Simulation summary

As measured, BaI2 (C23, Pnma) has a formation enthalpy of -605.4 kJ/mol (298 K). According to PET-OMat-S (machine-learned potential), BaI2 (barium iodide) [No. 166] (remark: doubtful: it includes the strain energy of another functional's geometry) has a heat of formation of -1.89 eV atom⁻¹.
According to LDA, ordered ZrI1.5Br1.5 [No. 6] (remark: doubtful: it includes the strain energy of another functional's geometry) has a heat of formation of -1.54 eV atom⁻¹.
At the r²SCAN level, Sn3Si5 [P-43m] shows a heat of formation of 0.15 eV atom⁻¹.
According to GGA-PBE, La3LuO6 [No. 156] has a heat of formation of -3.45 eV atom⁻¹.
According to PET-OMat-S (machine-learned potential), PbCdS2 [No. 156] has a heat of formation of -0.49 eV atom⁻¹.
At the r²SCAN level, ScIn2AlN4 [No. 111] shows a heat of formation of -0.86 eV atom⁻¹.
At the SevenNet-0 (machine-learned potential) level, Al5P2As2Sb [R3m] shows a heat of formation of -0.46 eV atom⁻¹.
At the SevenNet-l3i5 (machine-learned potential) level, GeSi5C5Sn [Pm] shows a heat of formation of 0.19 eV atom⁻¹.
According to GGA-PBEsol, ZnAg2Sn [Fm-3m] has a heat of formation of 0.09 eV atom⁻¹.
According to GGA-PBEsol, MgMoO3 [No. 63] has a heat of formation of -2.18 eV atom⁻¹.
When Ti2N (P42/mnm) is measured, the formation enthalpy is -397.4 kJ/mol (handbook value quoted as experimental). According to LDA, ε-dititanium nitride [No. 136] has a heat of formation of -1.65 eV atom⁻¹.
At the GGA-PBE level, Li2LaIn [No. 225] shows a heat of formation of -0.33 eV atom⁻¹.
According to GGA-PBEsol, In2AlP2Sb [No. 156] has a heat of formation of -0.15 eV atom⁻¹.
At the PBE+D3(BJ) level, AuO2 (gold dioxide) [No. 136] (remark: doubtful) shows a heat of formation of 0.16 eV atom⁻¹.
At the r²SCAN level, HfZr3O8 [Pm-3m] shows a heat of formation of -3.70 eV atom⁻¹.
At the vdW-DF2 level, Hf2NSe [No. 25] shows a heat of formation of -1.08 eV atom⁻¹.